pyroxene NaGe2VO6: theory against experiment

### Curie-Weiss temperature
| source | value | notes |
|---|---|---|
| r2SCAN+U | -16 K | calculated |
| experiment | -39 K | give or take 5, from the magnetic susceptibility, on a powder |

### Néel temperature
| source | value | notes |
|---|---|---|
| r2SCAN+U | 13 K | calculated |
| experiment | 18 K | from the magnetic susceptibility, on a powder |

### Volume
| source | value | notes |
|---|---|---|
| r2SCAN+rVV10 | 11.38 Å³/atom | calculated |
| DFT-r2SCAN | 11.55 Å³/atom | calculated |
| r2SCAN+U | 11.58 Å³/atom | calculated |
| PBE+U | 12.21 Å³/atom | calculated |
| experiment | 11.60 Å³/atom | diffraction |